hexagonal Mg2InN (space group No. 194) by r²SCAN, harmonic => lowest optical phonon at Γ (negative if imaginary) by r2SCAN 25 cm⁻¹, highest phonon at Γ without the LO shift by r2SCAN 500 cm⁻¹, lowest phonon among the waves that double the cell (negative if imaginary) by r2SCAN 12 cm⁻¹, most imaginary phonon (negative, or 0 if there is none) by r2SCAN 0 cm⁻¹, top of the phonon spectrum by r2SCAN 624 cm⁻¹, mean phonon frequency by r2SCAN 280 cm⁻¹
scheelite-type silver pertechnetate by r²SCAN+rVV10 => volume 13 Å³ per atom; vs experiment: volume 13.84 Å³/atom (100 K, diffraction)
LiVP4O12·6H2O (space group C2/c) by HSE06 => calculated least direct gap 4.21 eV
rhombohedral Ni8P3 (space group No. 167) by r²SCAN => magnetic moment 0.0 μB per atom
Ag2HgGeSe2S2 (space group C2) by HSE06 => formation energy -0.3 eV per atom
(101) orthorhombic KRhCd3 surface (space group No. 74) by r²SCAN+rVV10 => surface energy 0.7 J/m²
monoclinic Ca3MnO4 (space group No. 12) by r²SCAN+U => formation energy -2.9 eV per atom
monoclinic Ga5As3Te3 (space group No. 8) by r²SCAN+rVV10 => magnetic moment 0.0 μB per atom
tetragonal Ta5Re (space group No. 123) by r²SCAN+rVV10 => shear modulus 99 GPa, Young's modulus 261 GPa
(112) orthorhombic Zr2Zn3Ga3 surface (space group No. 47) by r²SCAN => surface energy 1.6 J/m²
hexagonal LaMgNi8B2 (space group No. 191) by r²SCAN => formation energy -0.3 eV per atom
TaMnPt2 (space group P4/mmm), (001) surface by r²SCAN => surface energy 2.0 J/m²
orthorhombic Cr3B4 (space group No. 71) by PBEsol => density 6.08 g/cm³, energy above competing phases 20 meV/atom, states at Fermi level 0.66 per eV per atom; vs experiment: density 5.76 g/cm³ (theoretical density)
cubic magnesium hexafluorozirconate (space group No. 225) by r²SCAN => magnetic moment 0.0 μB per atom
Ti3GaC2 MAX phase by r²SCAN => bulk modulus 173 GPa
(40-1) monoclinic Nb3Be2B4 surface (space group No. 12) by r²SCAN => surface energy 2.9 J/m²
hexagonal ZnMoN2 (space group No. 186) by r²SCAN => volume 11 Å³ per atom
orthorhombic cadmium orthosilicate (space group No. 62) by r²SCAN => shear modulus 20 GPa, Young's modulus 54 GPa
monoclinic tungsten pentoxide (space group No. 10) by r²SCAN+U => largest atomic moment 0.66 μB, magnetisation 0.00 T, size of the spin polarisation at Fermi level 0.00 %, lead of parallel spins over the best other order -11 meV per magnetic atom
Ti3S (space group Cmcm), no spin by r²SCAN => volume 15 Å³ per atom
(100) orthorhombic Zr5Si2Te2 surface (space group No. 64) by RPBE => adsorption energy of H by RPBE -0.36 eV
(011) orthorhombic Zr2PtSi2 surface (space group No. 71) by r²SCAN => work function 3.9 eV
(11-20) hexagonal Al3BC surface (space group No. 185) by r²SCAN => ionization energy 3.8 eV
ScRhAl5 (space group P4/mmm), (112) surface by r²SCAN => surface energy 1.6 J/m²
monoclinic VReO4 (space group No. 12) by r²SCAN => magnetic moment 0.0 μB per atom
monoclinic lanthanum oxysulfate (space group No. 15) by HSE06 => volume 14 Å³ per atom
(311) cubic ScMg2Pt surface (space group No. 225) by r²SCAN => work function 3.3 eV
tetragonal Ti3Te2 (space group No. 139) by r²SCAN+rVV10 => bulk modulus 50 GPa
rhombohedral Ti2AsTe2 (space group No. 166) by isotropic Eliashberg theory in PBEsol => superconducting temperature by isotropic Eliashberg theory 0.0 K
monoclinic Na2LaCu2Te4 (space group No. 12), no spin by r²SCAN+rVV10 => volume 28 Å³ per atom
erbium titanate pyrochlore, neutral O vacancy defect, O-rich by r²SCANh => formation energy 5.3 eV
tetragonal Ag3InGa2Se6 (space group No. 82), Zn interstitial defect by r²SCAN+rVV10, against HSE06's band edges => defect's donor level, below the conduction-band bottom 0.23 eV, defect's deepest level, from the nearer band edge 0.23 eV